First-principles data

hexagonal titanium diselenide (P63mc, #186) (biaxial ε∥ = +1.6%, (0001) plane) was studied in HSE06+D3(BJ) (remark: without LO-TO splitting), where its ω_max(Γ) equals 340 1/cm.
BaCd2N2 (P-3m1) was studied in PET-OMAD-S (machine-learned potential), where its highest Γ-point phonon frequency of the simulation cell equals 437.5 1/cm.
Within HSE12s, orthorhombic LaMnSi2 (Cmcm, #63) is found to have a volume of 20.5 Å³/atom. When LaMnSi2 (Cmcm) is measured, the volume is 18.86 Å³/atom (293 K, diffraction).
Within PBEsol, tetragonal TaPd2Ni (P4/mmm, #123) is found to have a net magnetic moment μ of 0.07 μB per atom.
Within LDA, trigonal ZrRuI6 (P31m, #157) is found to have an E_f of -0.99 eV per atom.
orthorhombic Zn4GaSn (Pmmm, #47) was studied in SG4, where its E_f equals 0.06 eV per atom.
tetragonal MgCoGe (P4/nmm, #129) (biaxial ε∥ = -0.75%, (001) plane) was studied in r2SCAN+rVV10, where its volume equals 14.9 Å³/atom.
cubic sodium tetrathiotantalate (P-43m, #215) was studied in PET-MAD-S 1.6 (machine-learned potential), where its volume equals 40.7 Å³/atom.
Within r2SCAN, KBiS2 (P-3m1) is found to have a volume of 27.6 Å³/atom. In the lab, KBiS2 (R-3m) shows a volume of 27.18 Å³/atom (293 K, diffraction).
Within HSE06, tetragonal Ba4CaBi2O2 (P4/mmm, #123) is found to have an E_f of -1.81 eV per atom.
Within PBEsol, eta-manganese(II) nitride (biaxial ε∥ = -1.5%, (001) plane) (remark: doubtful: the cells may be in different spin or electronic states, so their differences needn't come from the stated change) is found to have a density of states within about 0.4 eV of the Fermi energy of 0.645 states/eV per atom, a highest Γ-point phonon frequency of the simulation cell of 590.4 1/cm, a maximum local spin moment of 2.418 μB and a strain energy Es of 5.027 meV per atom. In experiments on unstrained Mn3N2 (I4/mmm), the ordered moment is 3.4 μB (for Mn, 11 K, neutron powder diffraction).
Within PET-MAD-S 1.6+D3(BJ) (machine-learned potential), In3Ga3P4As2 (P3m1) (remark: without LO-TO splitting) is found to have an ω_max(Γ) of 377 1/cm.
SrMg3Ga (Cmcm) was studied in r2SCAN+D3(BJ) (remark: doubtful: it includes the strain energy of another functional's geometry), where its E_f equals -0.16 eV per atom.
rhombohedral NbMo2C2 (R-3m, #166) was studied in r2SCAN (remark: without LO-TO splitting), where its ω_max(Γ) equals 636 1/cm.
Within LDA, cubic Mg2AuAg (Fm-3m, #225) is found to have an E_f of -0.47 eV per atom.
Within HSE06, orthorhombic Ti2Ag5Au (Cmmm, #65) (remark: doubtful) is found to have an E_f of 0.00 eV per atom.
trigonal YScInN3 (P3m1, #156) was studied in PBEsol, where its volume equals 12.7 Å³/atom.
Within vdW-DF2, triclinic Ta5Nb3AlGaGe2 (P1, #1) is found to have a density of states within about 0.4 eV of the Fermi energy of 0.715 states/eV per atom and an excess enthalpy over a mechanical mixture of P422 Ta8AlGaGe2 and P422 Nb8AlGaGe2 of -2.311 meV per atom.
cubic LiHfPdIn (F-43m, #216) was studied in r2SCAN, where its volume equals 16.9 Å³/atom.
chalcopyrite ZnSnAs2 (I-42d) (-1% biaxial strain in the (001) plane) was studied in LDA (remark: without LO-TO splitting), where its ω_max(Γ) equals 257 1/cm.
monoclinic TiSiN2O (Cc, #9) was studied in PBEsol (remark: doubtful), where its effective mass of electrons equals 3.74 m0.
Within HSE06, tetragonal YNiSiN (P4/nmm, #129) (using the LaNiSiN cell parameters) is found to have a density of states within about 0.2 eV of the Fermi energy of 0.346 states/eV per atom.
Within LDA, hexagonal Ta4ZrVN6 (P-6, #174) is found to have a volume of 10.9 Å³/atom.
cubic MgAg5 (F-43m, #216) was studied in PBEsol, where its density equals 8.526 g/cm3, its mean nearest-neighbor separation equals 2.841 Å, its lattice constant a equals 7.601 Å and its average distance from the Mg site to its 16 nearest neighbors equals 3.186 Å.